Computed values

Formula, Space group, Functional, Bulk modulus [GPa], measured
AgCuAl, P3m1, MACE-MPA-0 (machine-learned potential), 94, -
InGaAlP3, Cm, PBE, 72, -
RuCo3GeSi3, R3, PET-OMat-S (machine-learned potential), 196, -
TlY2CuS4, Cmcm, PET-MAD-S 1.6 (machine-learned potential), 57, -
TaN, P63mc, PBEsol, 266, TaN (phase not stated): bulk modulus = 288 GPa
Sr2TiMoS6, I4/m, MACE-MPA-0 (machine-learned potential), 72, -
ideal beta-cristobalite germania, -, MACE-MPA-0+D3(BJ) (machine-learned potential), 103, "GeO2 (rutile, P42/mnm): bulk modulus = 265 GPa"
NiAs-type magnesium telluride, -, PBE+D4, 49, -
ordered InP0.5As0.5, P3m1, MACE-MPA-0 (machine-learned potential), 59, -
cassiterite (tin dioxide), -, PBEsol, 194, "bulk modulus = 203 GPa (polycrystal, ultrasonic)"
SrNi5, P6/mmm, PET-OMat-S (machine-learned potential), 114, -
ordered Sn0.1Si0.4Ge0.5, Cm, SevenNet-0 (machine-learned potential), 65, -